rhombohedral Mg2SnGeO6 (R3, no. 146) | PBEsol0 | computed band gap: 4.9 eV
chrysoberyl (BeAl2O4) | HSE | computed band gap: 8.0 eV; vs measured: band gap = 9.0 eV (single crystal, 300 K, estimate from VUV reflection and luminescence excitation spectra)
pyrite-type SnO2 (Pa-3) | PBE0@PBE | computed band gap: 3.1 eV; vs measured: SnO2 (rutile, P42/mnm): band gap = 3.5 eV
4H-SiC, -2.4% biaxial strain in the (0001) plane | PBE0 | computed band gap: 3.9 eV; vs measured: unstrained SiC (4H, P63mc): band gap = 3.1 eV (298 K)